N2SbZr2 in P63/mmc, No. 194 | hybrid DFT (HSE06) | computed energy band gap 0.0 eV
Mg3SSe2 in Cc, No. 9 | hybrid DFT (HSE06) | computed energy band gap 3.8 eV
Lu2WO6 in P2/c | r2SCAN+rVV10 | computed energy band gap 3.5 eV
In3NbRh4 in I4/mmm, No. 139 | DFT (r2SCAN) | computed energy band gap 0.0 eV
MgNiIn4 in Cmcm | DFT (r2SCAN) | computed energy band gap 0.0 eV
Ge2LiNi2Y in Pmc21, No. 26 | DFT (r2SCAN) | computed energy band gap 0.0 eV
AsBi in R3m, No. 160 | r2SCANh | computed energy band gap 0.1 eV
Se4SiZn2 in I-4, No. 82 | an optimally tuned hybrid with spin-orbit coupling | computed energy band gap 3.2 eV
monoclinic Gd2O3 in C2/m, No. 12 | r2SCAN+rVV10 | computed energy band gap 4.0 eV; vs lab value: optical gap = 5.1 eV (roughly, at an unstated temperature, by electron energy-loss spectroscopy, on a thinned polycrystal)
AgAu7 in Fm-3m, No. 225 | r2SCAN+rVV10 | computed energy band gap 0.0 eV
MgP4 in P21/c, No. 14 | evGW0 | computed energy band gap 1.4 eV
ordered Cu2CdGe0.125Si0.875Se3S in Cm, No. 8 | r2SCANh | computed energy band gap 1.5 eV
LiCaN in Pnma | GW (G0W0@r2SCAN) | computed energy band gap 2.6 eV
ordered Hf0.875Ti0.125O2 in P-1, No. 2 | hybrid DFT (HSE06) | computed energy band gap 4.7 eV
Ni3Se3Tl in R-3, No. 148 | hybrid DFT (HSE06) | computed energy band gap 0.0 eV
Ag2SnSeS2 in Imm2 | hybrid DFT (HSE06) | computed energy band gap 0.5 eV
AsSbSnZn in Cc, No. 9 | r2SCANh | computed energy band gap 0.6 eV
Al9As8N in P1, No. 1 | hybrid DFT (HSE06) | computed energy band gap 1.7 eV
Cu2B2Se3S in C2 | hybrid DFT (HSE06) | computed energy band gap 2.4 eV
Br6GdKNa2 in R3, No. 146 | hybrid DFT (HSE06) | computed energy band gap 5.6 eV
InAlSe2 in I4/mcm | hybrid DFT (HSE06) | computed energy band gap 0.2 eV
ordered Cd0.25Zn0.75O in Pmn21, No. 31 | hybrid DFT (HSE06) | computed energy band gap 2.0 eV; vs lab value: Cd0.25Zn0.75O (alloy, P63mc): band gap = 2.46 eV (film, near-band-edge luminescence)
B9Rb4S9 in P-1, No. 2 | DFT (r2SCAN) | computed energy band gap 3.4 eV
Bi2OSe2 in C2/m, No. 12 | hybrid DFT (HSE06) | computed energy band gap 1.5 eV